Calculated properties

Q: What does r2SCANh give for Sc₂Te₃ (space group P-3m1)?
A: The computed band gap is 1.20 eV.

Task: estimate the DFT-r2SCAN result for W₂TiSb (space group P4₂/mmc).
Answer: resistivity from phonons at 300 K (in the basal plane) 25.61 μΩ cm, resistivity from phonons at 300 K (along c) 47.98 μΩ cm, electron-phonon coupling constant λ 0.532 and electrons' mean free path at 300 K 4.460 nm

Q: What does DFT (LDA) give for Cd6SeTe3S2 (space group C2) (remark: doubtful: it includes the strain energy of another functional's geometry)?
A: The formation energy is -0.39 eV per atom.

Q: What does MVS give for AlGaAg₂Se₄ (space group I-4)?
A: The hole mass (harmonic mean over directions) is 0.575 m_e.

Task: estimate the vdW-DF2 result for Cd₂BeS₂Se (space group Imm2).
Answer: computed band gap 0.82 eV

Task: estimate the DFT-r2SCAN result for FeCrNb₂ (space group Fm-3m).
Answer: volume 14.3 Å³ per atom

Q: What does BEEF-vdW give for SrS₃ (space group P-42₁m)?
A: The computed band gap is 1.69 eV.

Q: What does DFT-r2SCAN give for CaMg5Se6 (space group C2/m) (-0.5% biaxial strain in the (100) plane)?
A: The computed smallest direct gap is 3.244 eV.

Task: estimate the DFT-PBEsol result for Ga5PAs4 (space group I-4m2) (-0.8% biaxial strain in the (001) plane).
Answer: volume 21.9 Å³ per atom

Task: estimate the DFT-PBEsol result for BeKSb (space group P-6m2).
Answer: formation energy -0.23 eV per atom

Task: estimate the optB88-vdW result for AlNiAuTi (space group F-43m).
Answer: volume 14.9 Å³ per atom

Q: What does DFT-PBEsol give for LaBa₂S₃ (space group P-3m1)?
A: The lowest optical phonon at the zone centre (negative if imaginary) is 76.04 cm⁻¹.

Task: estimate the r2SCAN+rVV10 result for WHgO₄ (space group I4₁/a).
Answer: hole mass (harmonic mean over directions) 2.113 m_e

Q: What does AM05 give for GaOsCl₆ (space group R-3m) (remark: not the ground state)?
A: The magnetic moment is 0.00 μB per atom.

Task: estimate the TASK result for Cd₃Be₂STe₄ (space group Imm2) (pressure: 8 GPa).
Answer: computed band gap 2.26 eV

Task: estimate the DFT-r2SCAN result for ScCd₂Ge (space group P4/mmm).
Answer: resistivity times mean free path, ρλ (along c) 15.07 10⁻¹⁶ Ω m²

Task: estimate the DFT-r2SCAN result for Zn₂AgTi (space group Fm-3m) (at the lattice parameters of ZrAgZn₂).
Answer: lowest optical phonon at the zone centre (negative if imaginary) 115.6 cm⁻¹

Task: estimate the DFT-r2SCAN result for AgBaC₂ (space group P4/mmm).
Answer: density of states within about 0.2 eV of the Fermi level 0.937 states/eV per atom, Drude plasma energy (mean over directions) 3.322 eV, Drude plasma energy (in the basal plane) 3.530 eV, Drude plasma energy (along c) 2.862 eV, resistivity times mean free path, ρλ (mean over directions) 14.10 10⁻¹⁶ Ω m² and resistivity times mean free path, ρλ (in the basal plane) 12.85 10⁻¹⁶ Ω m²

Task: estimate the DFT-r2SCAN result for HgMg₃O₄ (space group Imm2).
Answer: electron effective mass 0.28 electron masses

Q: What does DFT-PBEsol give for ferroelectric NbLiO₃ (space group R3c) (-1.2% [0001] uniaxial strain)?
A: The volume is 10.5 Å³ per atom.
Experimentally, unstrained NbLiO3 (R3c) has a volume of 10.63 Å³/atom (293 K, diffraction).

Task: estimate the WC result for PbCoNb (space group F-43m).
Answer: electron effective mass 1.37 electron masses

Q: What does DFT-PBEsol give for PtZr₂ (space group Immm)?
A: The computed band gap is 0.00 eV.

Q: What does vdW-DF3-opt1 give for AlGa₂As₃ (space group I-4m2) (pressure: 1.5 GPa)?
A: The computed smallest direct gap is 0.841 eV.

Q: What does DFT-PBEsol give for GaInZn₄Y₆ (space group C2/m)?
A: The bulk modulus is 68 GPa.

Q: What does MS-B86bl give for Ga₅FeHf (space group P4/mmm) (under uniaxial strain of -3.6% in the [100] direction, other dimensions fixed)?
A: The density of states within about 0.2 eV of the Fermi level is 0.341 states/eV per atom, the energy relative to the unstrained cell is 13.49 meV/atom and the uniaxial stress, positive in tension is -8.964 GPa.

Q: What does DFT-HSE06 give for Ba2NiPdO6 (space group P3m1)?
A: The computed band gap is 3.00 eV.

Q: What does DFT-r2SCAN give for BaMgPt2Al (space group I-4m2)?
A: The computed band gap is 0.00 eV.

Task: estimate the DFT-HSE06 result for CsBe2Cl5 (space group C2).
Answer: shear modulus (Hill average) 7.86 GPa, Young's modulus (Hill average) 19.07 GPa, Poisson's ratio (Hill average) 0.214, longitudinal speed of sound in a polycrystal 2.925 km/s, transverse speed of sound in a polycrystal 1.765 km/s and elastic Debye temperature 193.6 K

Q: What does DFT-r2SCAN give for CuBiO₂ (space group P6₃/mmc) (at the lattice parameters of YCuO₂)?
A: The mean distance to the nearest neighbour is 1.892 Å and the mean distance from the Bi site to its 6 nearest neighbours is 2.307 Å.

Task: estimate the WC result for SnNiIn (space group F-43m).
Answer: formation energy -0.24 eV per atom

Q: What does MS2 give for BaLi₂I₄ (space group C2/m) (remark: doubtful: it includes the strain energy of another functional's geometry)?
A: The formation energy is -1.64 eV per atom.

Task: estimate the DFT-HSE06 result for InB3Sb2As2 (space group Amm2) (-4.5% biaxial strain in the (001) plane).
Answer: density of states within about 0.2 eV of the Fermi level 0.159 states/eV per atom, energy relative to the unstrained cell 43.46 meV/atom and mean in-plane stress, positive in tension -8.773 GPa